First-principles data

HSE06@PBE predicts that orthorhombic TaSbO₅ [Cmmm] has a computed minimum direct band gap of 1.896 eV.

GGA-PBEsol gives Hf2Zr3O10 [R-3m] (at 4 GPa) a computed minimum direct band gap of 3.712 eV.

PBE0 gives tetragonal barium copper sulfur fluoride [P4/nmm] (using the BaCuSeF cell parameters) a computed minimum direct band gap of 3.419 eV. In experiments on BaCuSF (P4/nmm), the band gap is 3.2 eV (298 K, bulk, undoped).

HSE06@PBE gives β-silicon nitride [P6₃/m] (ε_biax = +1% in the (0001) plane) a computed minimum direct band gap of 6.103 eV. In the lab, unstrained Si3N4 (cubic spinel, Fd-3m) shows a band gap of 4.8 eV (powder, soft X-ray absorption and emission spectroscopy).